Simulation summary

A sheet of Zr2SSe2Te (Pm) (thickness 1 layer) was studied in LDA (remark: doubtful), where its work function equals 5.3 eV.
Within PET-OMat-S (machine-learned potential), Rb3Bi (P6_3/mmc) is found to have a formation energy of -0.3 eV/atom.
A sheet of Sn2Ge2S4Te3Se was studied in GGA-PBEsol, where its mean distance to the nearest neighbour equals 2.581 Å, its height between the outermost atoms equals 3.371 Å, its lattice constant a equals 7.319 Å, its lattice constant b equals 12.61 Å, its mean distance from Se to its 3 nearest neighbours equals 2.590 Å and its mean distance from Te to its 3 nearest neighbours equals 2.880 Å.
Within SevenNet-0 (machine-learned potential), niobium nitride (NbN) (I4_1md) is found to have a shear modulus (Hill average) of 144.2 GPa, a Young's modulus (Hill average) of 374.5 GPa, an elastic constant C11 of 558.5 GPa, an elastic constant C12 of 214.7 GPa, an elastic constant C13 of 195.2 GPa and an elastic constant C33 of 470.6 GPa. As measured, NbN (phase not stated) has a shear modulus of 156 GPa (isotropic average). As measured, NbN (ε, hexagonal, P63/mmc) has a Young's modulus of 480 GPa.
A substitutional arsenic impurity at the phosphorus site (As_{P}) in molybdenum phosphide (MoP) (P3m1) ((0001)-oriented, in-plane biaxial strain of -0.8%, 1 of 18 sites doped) was studied in GGA-PBE, where its lattice constant a equals 3.215 Å, its lattice constant c equals 3.224 Å, its mean distance from the doped site to its 6 nearest neighbours equals 2.508 Å and its change in volume per atom equals 0.401 %.
a CsCl-type cesium bromide(110) slab (Pm-3m) (thickness t = 15.0 Å) was studied in PBE+D3(BJ) (remark: doubtful: it includes the strain energy of another functional's geometry), where its surface energy equals 0.2 J/m2.
The (001) surface of Ta (Im-3m) (8.2 Å film) was studied in LDA (VWN), where its density of states within about 0.2 eV of the Fermi level equals 0.811 states/eV per atom.
Within GGA-PBE, Rh2CdPb2Ge (Fmm2) is found to have a mean distance from Ge to its 15 nearest neighbours of 3.293 Å.
Within SCAN, an ordered Sn0.25Si0.75(100) slab (P2/m) (11.4 Å layer with hydrogen surface passivation) (remark: doubtful: it includes the strain energy of another functional's geometry) is found to have a surface energy relative to the bulk and H2 molecules of 0.202 J/m².
Within r²SCAN, the neutral silicon vacancy (V_{Si}) (next to 4 Hf and 2 Ta) in HfTaSi2 (P4/mmm) (supercell size: 32 atoms, reference: pure elements) is found to have a formation energy of 1.8 eV.
zinc-blende magnesium selenide (F-43m) was studied in PET-OMAD-S (machine-learned potential), where its volume equals 26 Å³/atom.
a 4H-silver(0001) slab (P6_3/mmc) (thickness t = 12.1 Å) was studied in GGA-PBE, where its density of states within about 0.2 eV of the Fermi level equals 0.287 states/eV per atom.
Within GGA-PBE, Sc2GaAlN4 (P3m1) is found to have a theoretical band gap of 2.8 eV.
Within rev-vdW-DF2, Pt3S2Se4 (C2/m) (remark: doubtful: the average over energy may be far from the value at the Fermi level itself, and can even change the other way) is found to have a density of states within about 0.4 eV of the Fermi level of 0.211 states/eV per atom.
Within rVV10, a neutral Sn vacancy in SnO (Pmn21) (under +2.4% of biaxial strain in the (010) plane, 32-atom cell, Sn-rich) is found to have a formation energy of 3.5 eV.
NbWS4 (P-6m2) was studied in GFN1-xTB (tight binding) (remark: doubtful: the average over energy may be far from the value at the Fermi level itself, and can even change the other way), where its density of states within about 0.4 eV of the Fermi level equals 0.490 states/eV per atom.
an YAl2N3(110) slab (Cmc2_1) (thickness t = 5.0 Å) was studied in GGA-PBEsol, where its theoretical band gap equals 1.8 eV.
Hf4C3 (Fmmm) was studied in GGA-PBE, where its density of states within about 0.4 eV of the Fermi level equals 0.349 states/eV per atom.
Within r²SCAN, the neutral tungsten vacancy (V_{W}) in W2MoSi6 (C222) (supercell size: 36 atoms, reference: pure elements) (remark: doubtful: it includes the strain energy of another functional's geometry) is found to have a formation energy of 2.6 eV.
Within BLYP, a B20 manganese monosilicide(001) slab (thickness t = 6.7 Å) is found to have a density of states within about 0.2 eV of the Fermi level of 0.580 states/eV per atom, a spin polarisation near the Fermi level of -41.35 % and a largest spin moment on one atom of 2.836 μB.
Within PBE0@PBE, a Li2Bi2Se3S(100) slab (Imm2) (thickness t = 11.2 Å) is found to have a theoretical smallest direct gap of 1.952 eV.
Within GGA-PBE, a SnSiGe(010) slab (Cm) (4.2 Å layer with hydrogen surface passivation) is found to have a distance between the film's outermost nuclei other than H of 2.522 Å and a shortest distance between two atoms other than H of 2.399 Å.
AgCuO (P4_322) was studied in HSEsol, where its theoretical smallest direct gap equals 1.609 eV.
A substitutional titanium impurity at the manganese site (Ti_{Mn}) in MnFe2Co (P4mm) (x_Ti = 12.5%) was studied in GGA-PBEsol, where its density of states within about 0.4 eV of the Fermi level equals 0.902 states/eV per atom, its spin polarisation near the Fermi level equals 31.73 %, its net spin moment of the cell equals 60.02 μB and its largest spin moment on one atom equals 2.602 μB.
Within PBE+D4, a sheet of tetragonal AgI (P4/nmm) (1 layer) is found to have a cleavage energy of 0.3 J/m2.
Within GGA-PBEsol, neutral hydrogen at an interstitial site (H_{i}) in calcium iodide (CaI2) (Pnnm) (supercell of 24 atoms) is found to have a net spin moment of the cell of 1 μB and a largest spin moment on one atom of 0.413 μB.
a B1 aluminum nitride(110) slab (thickness t = 4.3 Å) was studied in GGA-PBEsol, where its work function equals 4.4 eV. When AlN (P63mc) is measured, the work function is 4.7 eV.
A sheet of TaWTe2S2 was studied in LDA+SOC, where its density of states within about 0.4 eV of the Fermi level equals 0.515 states/eV per atom.
sodium plumbite (Na2PbO2) (P2_12_12_1) was studied in GGA-PBEsol, where its formation energy equals -1.3 eV/atom.
Within GGA-PBE, neutral antisite silicon on the platinum sublattice (Si_{Pt}) in BaPtSi (P2_13) (supercell of 24 atoms) is found to have a mean outward shift of the defect site's first shell of neighbours of 0.034 Å and a largest shift of a host atom of 0.054 Å.
a Si2CGe(11-20) slab (R3m) (thickness t = 7.1 Å) was studied in PW91 (remark: doubtful: it includes the strain energy of another functional's geometry), where its surface energy equals 1.2 J/m2.
Within GGA-PBEsol, δ-WN (P-6m2) is found to have a volume of 10 Å³/atom. In experiments on it, the volume is 10.23 Å³/atom (diffraction).